[DFT-PBE] NbHfCN (11-20) surface [P3m1, trigonal], 9.3 Å thick film: work function Φ = 3.76 eV
[DFT (r2SCAN)] CaGe, (001) film, ~8 Å thick: work function Φ = 3.61 eV
[DFT-PBEsol] alpha-PtTi (100) surface, 9.3 Å thick film: work function Φ = 4.44 eV
[DFT-PBE] NbSe2 (niobium(IV) selenide) [P63/mmc, hexagonal], sheet, 2 layers thick: work function Φ = 5.59 eV; vs measured: NbSe2 (P63/mmc): work function 5.9 eV
[DFT-PBEsol] Au4Ti (001) surface [I4/m, tetragonal], 5.9 Å thick film: work function Φ = 4.61 eV
[DFT-PBE] CoPdO2 delafossite (11-20) surface, 7.2 Å thick film: work function Φ = 4.68 eV; vs measured: CoPdO2 (R-3m): work function 7.8 eV (single crystal, (0001) face, scanning tunnelling microscopy)
[vdW-DF-cx] NiCo2Si6 (100) surface [Immm, orthorhombic], 3.8 Å thick film: work function Φ = 4.61 eV
[DFT-PBEsol] Au3AgIn [P3m1], (11-20) surface, 4.6 Å film: work function Φ = 4.81 eV
[DFT-PBE] PbSnSi4Ge6 (010) surface [Cm, monoclinic], 6.1 Å thick film: work function Φ = 4.53 eV
[DFT-PBEsol] WTe2, Sb substituting for Te in a sheet, under +1% of biaxial strain in its plane, 7.14% Sb (remark: doubtful): work function Φ = 4.85 eV
[DFT-PBE] Nb, (001) film, about 10 Å thick, with Ag for the outermost Nb: work function Φ = 4.42 eV
[DFT (LDA)] MnCrTe2 (110) surface [P4/mmm, tetragonal], 5.7 Å thick film: work function Φ = 4.54 eV